lanthanum bismuth oxide LaBiO3 (space group P-3m1) | rSCAN | computed energy band gap 2.78 eV
lanthanum ruthenium iron silicide LaRuFeSi2 (space group I-4m2) | PET-OMat-S (machine-learned potential) | arithmetic mean of the Voigt and Reuss shear moduli 69.53 GPa | Young's modulus E in the Hill approximation 173.1 GPa | elastic constant C11 221.9 GPa | elastic constant C12 96.35 GPa | elastic constant C13 67.91 GPa | elastic constant C33 143.7 GPa
lithium tungsten fluoride Li2WF6 (space group P312) | RPA@r²SCAN | total energy with respect to the P-31m configuration with 67% unlike-atom pairs 89.81 meV per atom
C3Br5AuClN (space group P21/m) | HSE06+D3 (remark: doubtful: the cell's symmetry or starting geometry may have kept it from a lower structure) | computed direct gap Eg,dir 3.851 eV
C16H15 (space group P-1) | r²SCAN+D3(BJ) (remark: doubtful) | me* 1.92 mₑ
iron chloride FeCl2 (space group R-3m) | LDA | magnetic moment 1.33 Bohr magnetons per atom; vs experimental value: saturation moment per atom = 1.467 μB (single crystal, in a saturating field, 4.2 K, saturation magnetisation above the metamagnetic transition)
intermetallic Ta5W4Al (space group P4/mmm) | rMS-RPBEl | E_form -0.11 eV per atom
nickel gold antimonide Ni9AuSb2 (space group P4/mmm) | SevenNet-l3i5 (machine-learned potential) | E_form -0.08 eV per atom